Calculated properties

[PBEsol] NbInCs4Br12 in R-3m, uniaxial ε_[11-20] = +1.6%, ε_⊥ = 0: calculated lowest direct bandgap = 0.518 eV
[PBE] AlSb in F-43m: calculated lowest direct bandgap = 1.267 eV [measured: smallest direct gap 2.3 eV]
[GW (G0W0@PBE)] Cs3IBr2 in P-6m2: calculated lowest direct bandgap = 5.980 eV
[PBEsol] Sn4SSe2Te in Pm: calculated lowest direct bandgap = 0.718 eV
[HSE06] SiGe in P3m1: calculated lowest direct bandgap = 1.142 eV
[PBEsol] HgMg3S3Se in P3m1, on the lattice of HgCd3S3Se: calculated lowest direct bandgap = 0.544 eV
[r2SCAN] CaPbZr2O6 in P4/mmm: calculated lowest direct bandgap = 3.385 eV
[HSE06] LuCsS2 in P63/mmc, (0001) biaxial strain, ε_∥ = +3%, ε_⊥ = 0: calculated lowest direct bandgap = 3.906 eV
[HSE06@PBE] Al2YLaO6 in I-42m, -3.6% axial strain in the [100] direction: calculated lowest direct bandgap = 5.181 eV
[HSE06] ZnCdMgO3 in P-3m1, (11-20) biaxial strain, ε_∥ = +2%, ε_⊥ = 0: calculated lowest direct bandgap = 2.350 eV
[B3LYP] HfTiO4 in P-4m2: calculated lowest direct bandgap = 4.095 eV
[GW (G0W0@PBEsol)] cinnabar-type mercury(II) telluride: calculated lowest direct bandgap = 1.252 eV [measured: HgTe (F-43m): band gap 0 eV (a semimetal, at an unstated temperature)]
[PBE] vacancy-ordered double perovskite Cs2TeCl6 in Fm-3m, +2% biaxial strain in the (001) plane, other dimensions held: calculated lowest direct bandgap = 2.873 eV
[PBE0@PBE] BiPTa2O4Se4 in Cm: calculated lowest direct bandgap = 2.996 eV
[GLLB-SC] Ge6SSe2Te3 in C2: calculated lowest direct bandgap = 0.610 eV
[RPBE] SnPbS2, 2D sheet, under an in-plane biaxial strain of +0.75%: calculated lowest direct bandgap = 1.580 eV
[HSE06@PBE] Ga5Al3Se6S2 in P3m1, +1% biaxial strain in the (0001) plane: calculated lowest direct bandgap = 1.564 eV
[HSE06@PBE] ordered KCl0.5I0.5 in P4/mmm: calculated lowest direct bandgap = 5.243 eV
[HSE06@PBE] phenacite-type trigermanium tetranitride: calculated lowest direct bandgap = 3.599 eV
[HSE06] CdMgPI in P3m1, (0001) biaxial strain, ε_∥ = +1%, ε_⊥ = 0: calculated lowest direct bandgap = 1.156 eV
[PBEsol] AlInGa6N8 in P-42m, +1% equibiaxial strain in (001): calculated lowest direct bandgap = 1.507 eV
[PBEsol] ordered Ga0.125Al0.875N in P4/mmm: calculated lowest direct bandgap = 3.253 eV
[PBE0@PBE] Hf2Zr2SnS10 in P-3m1, +1.5% biaxial strain in the (0001) plane: calculated lowest direct bandgap = 3.168 eV
[HSE06@PBE] ordered Mo0.5W0.5O3 in Amm2, +0.8% equibiaxial strain in (001): calculated lowest direct bandgap = 2.952 eV